First-principles data

Calculations on Se_Si (site 3 of 5) in 15R-SiC in R3m (1 in 35) with r2SCANh yield a computed largest gap near EF of 1.949 eV and a computed occupied-unoccupied gap of 0.441 eV. Measurements on undoped SiC (15R, R3m) find a band gap of 3.0 eV (indirect).
With LDA, we obtain for a neutral Se vacancy (site 3 of 3) in Zn4SSe3 in Cm (32-atom cell) a computed largest gap near EF of 1.874 eV and a computed occupied-unoccupied gap of 1.874 eV.
With HSE06, we obtain for Sn_Sb (site 4 of 4) in AlGa5As2Sb4 in Pmm2 (1 in 8) (remark: doubtful: the run may have ended in a false, metastable or unconverged electronic or spin state) a computed largest gap near EF of 0.342 eV.
With r²SCAN, we obtain for RaPdO2 in Cmcm a computed largest gap near EF of 0.998 eV and a computed occupied-unoccupied gap of 0.998 eV.
Calculations on Va_Sc⁰ (site 1 of 2) in ScYN2 in C2/m (32-atom cell) with DD-RSH-CAM (remark: doubtful: the moment doesn't fit the electron count, so bands are partly filled on this k-mesh) yield a computed largest gap near EF of 0.585 eV, a computed occupied-unoccupied gap of 0.000 eV, a total magnetic moment per cell of 2.25 Bohr magnetons and a largest local magnetic moment (spin contribution) of 0.681 Bohr magnetons.
Calculations on Pt_Ir (site 2 of 2) in IrMg3O6 in R-3 (1 in 4) with r2SCAN+D3(BJ)-ATM (remark: not the ground state) yield a computed largest gap near EF of 0.309 eV and a computed occupied-unoccupied gap of 0.099 eV.
Calculations on Ag_Ti in TiO2-II in Pbcn (12.5% Ag) with DD-r2SCANH yield a computed largest gap near EF of 1.792 eV, a computed occupied-unoccupied gap of 1.147 eV, a total magnetic moment per cell of 1 Bohr magnetons and a largest local magnetic moment (spin contribution) of 0.371 Bohr magnetons. In experiments on TiO2 (Pbcn), the optical gap is 3.18 eV (nanostructure, roughly, taken as an indirect gap, at an unstated temperature, by EELS and diffuse reflectance, on a nanocrystalline powder).
Calculations on Hg_In in CuAu-ordered InCuS2 in P-4m2 (1 in 8) with r2SCAN+rVV10 yield a computed largest gap near EF of 0.379 eV and a computed occupied-unoccupied gap of 0.000 eV. When undoped InCuS2 (chalcopyrite, I-42d) is measured, the band gap is 1.54 eV.
Calculations on a neutral Mn-on-W antisite (site 1 of 2) in Mn3WO6 in R-3 (40-atom cell) with Hartree-Fock (remark: not the ground state; doubtful) yield a computed largest gap near EF of 6.238 eV.
Calculations on Va_O⁰ (site 4 of 6) in VRb3CO8 in Cm (26-atom cell) with HSE06 yield a computed largest gap near EF of 2.837 eV and a computed occupied-unoccupied gap of 2.837 eV.
With HSE06, we obtain for Ge_N in CdCN2 in R-3m (3.85% Ge) (remark: doubtful: the run may have ended in a false, metastable or unconverged electronic or spin state) a computed largest gap near EF of 2.408 eV, a computed occupied-unoccupied gap of 0.000 eV and a largest local magnetic moment (spin contribution) of 0.097 Bohr magnetons.
With B3LYP, we obtain for Pb substituting for As (site 1 of 4) in anorpiment (As2S3) in P-1 (1 in 16) a computed largest gap near EF of 2.100 eV and a largest local magnetic moment (spin contribution) of 0.145 Bohr magnetons. Measurements on undoped As2S3 (phase not stated) find a band gap of 2.44 eV.
Calculations on Va_N⁰ (next to 3 Si and 1 Sn) in SnGe2Si3N8 in R3m (28-atom cell) with HSE06 yield a computed largest gap near EF of 2.740 eV and a computed occupied-unoccupied gap of 0.000 eV.
Calculations on P_N (next to 2 Al, 1 Ga and 3 Sc) in AlGa3Sc2N6 in C2/m (1 in 18) with GGA-PBEsol (remark: doubtful: the cell isn't fully relaxed) yield a computed largest gap near EF of 1.296 eV and a computed occupied-unoccupied gap of 1.296 eV.
With r2SCANh+SOC, we obtain for Zn3BeS4 in I-42m a computed largest gap near EF of 4.012 eV and a computed occupied-unoccupied gap of 4.012 eV.
Calculations on Se_Te in AlAgSTe in I212121 (1 in 8) with DD-r2SCANH yield a computed largest gap near EF of 2.219 eV and a computed occupied-unoccupied gap of 2.219 eV.